First-principles data

We ran HISS on La₂TiNbGe₂ (P4̄m2, No. 115) (+1% biaxial strain parallel to (001)) and found that its theoretical energy gap is 0.00 eV. We ran r2SCAN+D3(BJ) on rhombohedral bismuth telluride (uniaxially strained by +1.5% along [112̄0]) and found that its mean atomic volume is 35.1 Å^3/atom. Experiment gives unstrained Bi2Te3 (R-3m) a volume of 33.95 Å³/atom (diffraction).